{"formula": "akimotoite (MgSiO3)", "sg": "R-3", "case": "-2% uniaxial strain along [0001]", "xc": "r²SCAN+rVV10", "mean atomic volume [A^3/atom]": 8.6, "lab value": "unstrained MgSiO3 (R-3): volume 8.75 Å³/atom (diffraction)"}
{"formula": "SrLaAlO4", "sg": "I4mm", "xc": "SevenNet-l3i5 (machine-learned potential)", "remark": "without LO-TO splitting", "highest phonon wavenumber at q = 0 (without LO–TO splitting) [1/cm]": 625}
{"formula": "O4Sn3Zn", "sg": "#8", "xc": "rev-vdW-DF2", "remark": "doubtful", "electron effective mass [m₀]": 0.46}
{"formula": "perovskite-type BRh3Sc", "xc": "DFT (PBEsol)", "remark": "doubtful: the average over energy may be far from the value at the Fermi level itself, and can even change the other way", "DOS within ~0.2 eV of E_F [states/eV per atom]": 0.636}
{"formula": "rock salt AgBr", "sg": "#225", "case": "at 6 GPa", "xc": "DFT (r2SCAN)", "calculated smallest direct gap [eV]": 3.597, "lab value": "AgBr (phase not stated) at ambient pressure: smallest direct gap 4.44 eV (4.2 K, exciton peak plus binding energy, optical absorption)"}
{"formula": "AsSe2Te2Y", "sg": "#187", "xc": "PET-MAD-S 1.6 (machine-learned potential)", "remark": "doubtful: it includes the strain energy of another functional's geometry", "ΔE_f [eV per atom]": -0.62}
{"formula": "Ba2ZrSnO6", "sg": "Fm-3m", "xc": "DFT (PBE)", "ΔE_f [eV per atom]": -2.81}
{"formula": "Ge3Si5", "sg": "P3m1", "case": "-3% biaxial strain in the (0001) plane, other dimensions held", "xc": "Tersoff (force field)", "E(ε) − E(0) [meV atom⁻¹]": 28.18, "direction-averaged in-plane stress σ_ip (positive for tension) [GPa]": -7.644}
{"formula": "Ge2SbTe5Y", "sg": "#156", "xc": "rev-vdW-DF2", "mean atomic volume [A^3/atom]": 30.3}
{"formula": "AsCuS2", "sg": "#156", "xc": "PET-OMAD-S (machine-learned potential)", "lowest optical-branch frequency at the BZ center (negative for an imaginary mode) [1/cm]": 23.93}
{"formula": "As3Ga2In", "sg": "#156", "xc": "PBEsol+D3(BJ)", "mean atomic volume [A^3/atom]": 24.0}
{"formula": "Al4As2PSb", "sg": "#156", "xc": "MACE-MPA-0+D3(BJ) (machine-learned potential)", "isotropic shear modulus μ (Hill approximation) [GPa]": 33.30, "VRH Young's modulus [GPa]": 88.19, "elastic constant C11 [GPa]": 123.6, "elastic constant C12 [GPa]": 62.14, "elastic constant C13 [GPa]": 55.86, "elastic constant C33 [GPa]": 161.7}
{"formula": "Sb2Te3", "sg": "#166", "case": "-2% biaxial strain in the (0001) plane", "xc": "PBE+D3(BJ)", "(0001) out-of-plane strain [%]": 2.169}
{"formula": "Al2C4Ti3W3", "sg": "#164", "xc": "PET-OMat-S (machine-learned potential)", "ΔE_f [eV per atom]": -0.50}
{"formula": "Ag3Cu3SbSn", "sg": "#25", "xc": "PET-OMat-S (machine-learned potential)", "ΔE_f [eV per atom]": 0.08}
{"formula": "SrCa3Zn2N4", "sg": "Amm2", "xc": "DFT (r2SCAN)", "ΔE_f [eV per atom]": -0.83}
{"formula": "ordered Mg0.5Zn0.5O", "sg": "#123", "case": "+2% biaxial strain in the (001) plane", "xc": "DFT (r2SCAN)", "mean atomic volume [A^3/atom]": 9.8}
{"formula": "Co", "sg": "#225", "xc": "WC", "remark": "doubtful", "DOS within ~0.4 eV of E_F [states/eV per atom]": 2.270}
{"formula": "CrO4V", "sg": "#65", "case": "started as P2/m", "xc": "MACE-MPA-0 (machine-learned potential)", "energy relative to the Cmmm phase [meV atom⁻¹]": 0.00}
{"formula": "As2Cu3I2Ta", "sg": "#35", "case": "at 6 GPa", "xc": "DFT (PBEsol)", "calculated band gap E_g [eV]": 0.00}
{"formula": "PbS2Zn", "sg": "#99", "xc": "rev-vdW-DF2", "remark": "doubtful", "DOS within ~0.2 eV of E_F [states/eV per atom]": 0.147}
{"formula": "As2OTe2", "sg": "#129", "xc": "PBE+D3(BJ)", "mean atomic volume [A^3/atom]": 21.9}
{"formula": "CrTiNbN3", "sg": "P-3m1", "case": "+1.2% uniaxial strain along [0001]", "xc": "DFT (PBEsol)", "mean ε_trans [%]": -0.387}
{"formula": "ZrNbTi2O8", "sg": "C222", "xc": "DFT (r2SCAN)", "remark": "doubtful: the average over energy may be far from the value at the Fermi level itself, and can even change the other way", "DOS within ~0.4 eV of E_F [states/eV per atom]": 0.290}
{"formula": "CaO3Ti", "sg": "#38", "xc": "DFT (PBE)", "mass density [g/cm^3]": 3.767, "mean distance to the closest neighbouring atom [Å]": 1.974, "lattice constant a [Å]": 3.862, "lattice constant b [Å]": 5.497, "lattice parameter c [Å]": 5.644, "mean bond length between the Ca site and its 12 nearest neighbours [Å]": 2.788, "lab value": "CaO3Ti (Pnma): density 3.98 g/cm³ (298 K)"}
{"formula": "HfNb3O8", "sg": "Immm", "case": "-1.6% biaxial strain in the (001) plane", "xc": "DFT (PBEsol)", "mean atomic volume [A^3/atom]": 11.6}
{"formula": "CMn3Sn", "sg": "#221", "xc": "RPBE", "DOS within ~0.2 eV of E_F [states/eV per atom]": 0.805, "spin polarisation near the Fermi level [%]": -34.29, "largest local magnetic moment (spin contribution) [μB]": 1.154, "lab value": "ordered moment 2.4 μB (cubic antiperovskite, powder, for Mn, neutron diffraction)"}
{"formula": "As4Cu6K3Na3", "sg": "#8", "xc": "PET-OMat-S (machine-learned potential)", "ΔE_f [eV per atom]": -0.28}
{"formula": "BiTe", "sg": "F-43m", "xc": "PBE+D3", "ΔE_f [eV per atom]": 0.23, "lab value": "BiTe (P-3m1): formation enthalpy -34 kJ/mol (298 K, EMF of concentration cells)"}
{"formula": "Cu5Ni2Pt3", "sg": "#10", "xc": "MACE-MPA-0 (machine-learned potential)", "mean atomic volume [A^3/atom]": 13.0}
{"formula": "BiGeSbTe4", "sg": "#119", "xc": "DFT (LDA)", "mean atomic volume [A^3/atom]": 31.7}
{"formula": "KLiNbO6Sb", "sg": "#146", "xc": "SevenNet-l3i5+D3(BJ) (machine-learned potential)", "remark": "without LO-TO splitting", "highest phonon wavenumber at q = 0 (without LO–TO splitting) [1/cm]": 843}